How well do first-principles methods describe RbGa2P5O16 (Pc)?

Volume: expt.: 13.42 Å³/atom (diffraction) | calculated: DFT (r2SCAN) 13.47 Å³/atom